DFT results

## SrAu$_2$Si$_2$ (I4/mmm)
PET-OMAD-S (machine-learned potential) results
K$_0$: 93 GPa

## 2H-CuGaO$_2$ (P6$_3$/mmc)
AM05 results
volume per atom: 11.1 Å³ per atom
experiment: CuGaO2 (R-3m): volume = 11.32 Å³/atom (diffraction)

## L11 PtCu (R-3m)
r²SCAN results
remark: doubtful
electronic DOS in a window of about ±0.2 eV centered on the Fermi energy: 0.391 states/eV per atom

## HfTi2C2N (P-3m1)
GGA-PBEsol results
volume per atom: 10.5 Å³ per atom

## CaC$_2$ (I4/mmm)
GGA-PBE results
elastic constant C$_{11}$: 98.12 GPa
elastic constant C$_{12}$: 27.08 GPa
elastic constant C$_{13}$: 22.17 GPa
elastic constant C$_{33}$: 247.6 GPa
elastic constant C$_{44}$: -0.83 GPa

## hcp Sc (P63/mmc)
PET-OMAD-S (machine-learned potential) results
volume per atom: 23.6 Å³ per atom
experiment: volume = 25.00 Å³/atom (diffraction)

## Hf$_2$Pd (I4/mmm), (001) biaxial strain, ε = -1%
GGA-PBEsol results
calculated bandgap: 0.00 eV

## bcc W, (111) biaxial strain, ε = +2%
r²SCAN results
electronic DOS in a window of about ±0.2 eV centered on the Fermi energy: 0.390 states/eV per atom
Fermi-surface average of v$_F$: 8.275 10⁵ m/s
Drude ħω_p (rms average over x, y and z): 7.312 eV
ab-plane unscreened plasma frequency: 7.253 eV
Drude plasma frequency for light polarized along c: 7.428 eV
orientationally averaged ρλ figure of merit: 9.258 10⁻¹⁶ Ω m²
experiment: W (Im-3m): product of resistivity and mean free path = 10.1 10⁻¹⁶ Ω m² (film, by Fuchs' model, Fuchs-Sondheimer fit of resistivity against thickness); unstrained W (Im-3m): plasma energy = 6.41 eV (Drude fit by eye to infrared optical constants), plasma energy = 6.2 eV (295 K, Drude fit), plasma energy = 7 eV (infrared surface-wave interferometry)

## AgCuGe$_2$ (P$\bar{3}$m1)
PET-OMat-S (machine-learned potential) results
formation energy: 0.13 eV atom⁻¹

## TiAgIrAl (F$\bar{4}$3m)
PET-OMAD-S (machine-learned potential) results
formation energy: -0.52 eV atom⁻¹

## HfMoWC$_2$ (R3m)
r²SCAN+SOC results
electronic DOS in a window of about ±0.2 eV centered on the Fermi energy: 0.637 states/eV per atom

## LiGa$_3$ (Pm$\bar{3}$m)
GGA-PBEsol results
crystallographic density D$_x$: 5.636 g/cc
avg. NN distance r$_{NN}$: 2.824 Å
cell length a: 3.993 Å
mean bond length between the Li site and its 12 nearest neighbours: 2.824 Å

## CaAlSiH (P3m1)
GLLB-SC results
hole effective mass (harmonic mean over directions): 0.380 m0

## wurtzite MgS (P6$_3$mc)
GGA-PBEsol results
CBM effective mass: 0.26 m0

## TiMoN$_2$ (P$\bar{6}$m2)
MACE-MPA-0 (machine-learned potential) results
Voigt–Reuss–Hill shear modulus: 140.6 GPa
aggregate Young's modulus Y (VRH): 371.5 GPa
elastic constant C$_{11}$: 580.6 GPa
elastic constant C$_{12}$: 240.0 GPa
elastic constant C$_{13}$: 189.9 GPa
elastic constant C$_{33}$: 723.8 GPa

## Cd$_4$Te$_3$Se (Cm)
GGA-PBEsol results
volume per atom: 32.7 Å³ per atom